Computed values

HSE06 predicts that FeIr3 [P4/mmm, tetragonal] has a net magnetic moment of 0.00 μB per atom.
GW (G0W0@r2SCAN) predicts that HfGeO4 [Cmmm] (+3% biaxial strain in the (001) plane, other dimensions held) has a theoretical band gap of 3.39 eV.
PBEsol predicts that K3TaSeTe3 [R3m] has a lowest optical phonon at the zone centre (negative if imaginary) of 46.00 cm⁻¹.
HISS predicts that Cu2InGaS4 [I-4, tetragonal] has a theoretical band gap of 2.21 eV.
HSE06 predicts that MgPd2Sb [Immm, orthorhombic] has a theoretical band gap of 0.00 eV.
r²SCAN predicts that Mg3TiAg4 [P4/mmm, tetragonal] has a formation energy of -0.09 eV per atom.
LDA predicts that YInBr6 [C2] (remark: doubtful) has a hole mass (harmonic mean over directions) of 1.312 m_e.
MACE-MPA-0 (machine-learned potential) predicts that BeCdSn2Sb4 [I-42m, tetragonal] has a bulk modulus of 47 GPa.
LDA predicts that Sc3ZnIn3Si2 [P-62m] has a density of states within about 0.2 eV of the Fermi level of 0.595 states/eV per atom.
r2SCAN+rVV10 gives CuAgAl2C2O2Cl8 [P1] (remark: doubtful: it includes the strain energy of another functional's geometry) a formation energy of -1.24 eV per atom.
vdW-DF2 predicts that YZrPtPd [F-43m, cubic] (remark: without LO-TO splitting) has a highest zone-center phonon frequency of 162 cm⁻¹.
optB86b-vdW gives BaRuTe [P-6m2, hexagonal] a volume of 28.5 Å³ per atom.
MS0 predicts that Cs2Mg2SnTe4 [C2/m, monoclinic] (remark: doubtful) has a mean electron effective mass of 0.44 electron masses.
PBEsol gives TiW2NbC4 [Pmm2, orthorhombic] an elastic Debye temperature of 660.5 K.
r2SCAN+SOC gives VZrTa2Ge2 [I4mm, tetragonal] a density of states within about 0.2 eV of the Fermi level of 0.442 states/eV per atom.
PET-OMat-S (machine-learned potential) gives Y3ScIr4 [P4/mmm, tetragonal] a lowest optical phonon at the zone centre (negative if imaginary) of 52.48 cm⁻¹.
HSE06 gives gamma′-Ni3Al [Pm-3m] (+1.6% biaxial strain in the (001) plane) a volume of 11.2 Å³ per atom.
vdW-DF-cx predicts that IrCuIn4 [P4/mmm, tetragonal] has a volume of 21.4 Å³ per atom.
r²SCAN gives Ti2PtPdGa2 [P-6m2] a volume of 15.2 Å³ per atom.
r²SCAN predicts that YPtPdIn [F-43m, cubic] has a lowest optical phonon at the zone centre (negative if imaginary) of 66.97 cm⁻¹.
r2SCAN+rVV10 gives PdWP2 [P63/mmc, hexagonal] a volume of 15.0 Å³ per atom.
PBEsol predicts that YAgTe2 [P3m1, trigonal] has a formation energy of -0.88 eV per atom.
optB86b-vdW gives NbPdGe [P63mc] a volume of 16.1 Å³ per atom.
HSE06 predicts that delafossite silver aluminum oxide [R-3m, rhombohedral] (-1.5% uniaxial strain along [1-100]) has a theoretical band gap of 2.74 eV. As measured, unstrained AgAlO2 (3-layer polytype, R-3m) has a band gap of 3.2 eV (powder, diffuse reflectance).